Simulation summary

r²SCAN gives Ga4Ca (space group I4/mmm) a net magnetic moment of 0.00 μB/atom. r²SCAN predicts that the (100) surface of K2Sn3O7 (space group Pnma) has a surface energy of 0.82 J/m2. r²SCAN+U gives Na2FeO4 (space group Fd-3m) a net magnetic moment of 0.00 μB/atom. In experiments on Li2C2 (Immm), the bulk modulus is 39 GPa (powder, synchrotron XRD in a diamond anvil cell). r²SCAN predicts that Li2C2 (space group Cmce) has a bulk modulus of 42 GPa. r²SCAN predicts that Cd2TeSe (space group R3m) has a shear modulus of 15 GPa and a Young's modulus of 39 GPa. r²SCAN predicts that AlRhV6 (space group Pm-3) has a density of 6.72 g/cm³, an energy above competing phases of 40 meV/atom, a cohesive energy of 4.92 eV/atom and a states at Fermi level of 0.92 per eV per atom. r²SCAN predicts that Al7Sc18N12 (space group P-62m) has a net magnetic moment of 0.00 μB/atom. r²SCAN+rVV10 predicts that the (110) surface of RbReO4 (space group Pnma) has a surface energy of 0.26 J/m2. r²SCAN gives HfTi2SbN2 (space group P63/mmc) a formation energy of -1.36 eV/atom. r²SCAN gives LaInN2 (space group R-3m) a density of 7.60 g/cm³, an energy above competing phases of 103 meV/atom and a cohesive energy of 4.69 eV/atom. r²SCAN predicts that Cd4TaNb3O14 (space group R-3m) has a shear modulus of 88 GPa and a Young's modulus of 225 GPa. r²SCAN gives Au2Os2Hf3 (space group P4/mmm) a density of 17.72 g/cm³, an energy above competing phases of 59 meV/atom, a cohesive energy of 6.68 eV/atom and a states at Fermi level of 0.29 per eV per atom.